Simulation summary

Be2InN2Cl (space group P-6m2)
functional: r²SCAN
electron effective mass: 0.29 mₑ

NaKH2Te2 (space group Pm), +1.2% [010] uniaxial strain
functional: GGA-PBE
electron effective mass: 0.31 mₑ

BiBr (space group C2/m)
functional: rVV10
remark: doubtful: the gap is so narrow that the bands may be inverted
electron effective mass: 0.13 mₑ

ordered Hf0.75Zr0.25S2 (space group C2/m), uniaxially strained by +3% along [001], zero transverse strain
functional: rev-vdW-DF2
remark: doubtful
electron effective mass: 0.59 mₑ

PbBaCs2Cl6 (space group P4/mmm), P = 6 GPa
functional: PBE+D3
electron effective mass: 0.31 mₑ

Ti2ZrPb3O9 (space group Pmm2)
functional: r²SCAN
remark: doubtful
electron effective mass: 1.22 mₑ

Mg5Zn2O7 (space group C2/m), +3% uniaxial strain along [010]
functional: r²SCAN
electron effective mass: 0.33 mₑ

Al2Se3 (space group R3), +2.25% biaxial strain parallel to (0001), zero out-of-plane strain
functional: r²SCAN
electron effective mass: 0.20 mₑ

MnTiO4 (space group Cmmm)
functional: r²SCAN
remark: doubtful
electron effective mass: 0.35 mₑ

ordered Sc0.5Ga0.5N (space group R-3m), uniaxially strained by +3% along [11-20], zero transverse strain
functional: GGA-PBEsol
electron effective mass: 0.50 mₑ

TiHfSr2O6 (space group Pmm2)
functional: GGA-PBEsol
remark: doubtful
electron effective mass: 1.65 mₑ

ScLaO3 (space group P3m1)
functional: r²SCAN
electron effective mass: 1.03 mₑ

YCl3 (space group P63/m), at 3 GPa
functional: GGA-PBEsol
electron effective mass: 0.92 mₑ

PbCu2GeS4 (space group I-4), (001) biaxial strain, ε = -2.4%
functional: WC
electron effective mass: 0.44 mₑ

ordered Zr0.75Ti0.25O2 (space group Amm2), -1% [100] uniaxial strain
functional: GGA-PBE
remark: doubtful
electron effective mass: 2.48 mₑ

Mo2SSe3, sheet
functional: GLLB-SC
electron effective mass: 0.48 mₑ

InF3 (space group Pm-3m), constrained to the ScF3 lattice
functional: BLYP
electron effective mass: 0.42 mₑ

Na2TaNbO6 (space group P4/mmm), -1.5% biaxial strain in the (001) plane
functional: GGA-PBE
remark: doubtful
electron effective mass: 0.38 mₑ

AgScO2 (space group R3m)
functional: mBJ
electron effective mass: 0.63 mₑ

MgSiV2O8 (space group Amm2)
functional: GGA-PBE
remark: doubtful
electron effective mass: 2.05 mₑ

Pb2SeTe (space group Pm), -1.5% biaxial strain in the (010) plane
functional: GGA-PBE
electron effective mass: 0.18 mₑ

ordered Ba0.25Sr0.75F2 (space group R-3m)
functional: GGA-PBEsol
electron effective mass: 0.50 mₑ

PbZn3S4 (space group R3m), on the lattice of PbCd3S4
functional: GGA-PBE
electron effective mass: 0.25 mₑ

rock-salt RbF (space group Fm-3m)
functional: GGA-PBE
electron effective mass: 0.48 mₑ

ordered Ge0.25Si0.75O2 (space group P3m1)
functional: GGA-PBEsol
electron effective mass: 0.58 mₑ

Cd3SSe2 (space group I-4m2)
functional: GGA-PBEsol
electron effective mass: 0.07 mₑ

WMoS3Se (space group Cm), -1.5% biaxial strain in the (100) plane
functional: GFN1-xTB (tight binding)
remark: doubtful: it relaxed to a cell whose proportions differ from the given one's by over 8%
electron effective mass: 1.01 mₑ

ZrSi5N8 (space group Pm)
functional: GFN1-xTB (tight binding)
remark: doubtful
electron effective mass: 4.71 mₑ

alpha-Ga2O3
functional: LDA
electron effective mass: 0.25 mₑ
expt.: Ga2O3 (alpha (corundum, rhombohedral), R-3c): electron mass = 0.297 m_e (film, in the basal plane, infrared ellipsometry)

SnGeSi2O8 (space group Cmmm)
functional: optB88-vdW
electron effective mass: 0.28 mₑ

ordered SnS1.25Se0.75 (space group P3m1), (0001) biaxial strain, ε = +2.4%
functional: GLLB-SC
electron effective mass: 0.37 mₑ

ScGaO3 (space group R32)
functional: LDA
electron effective mass: 0.45 mₑ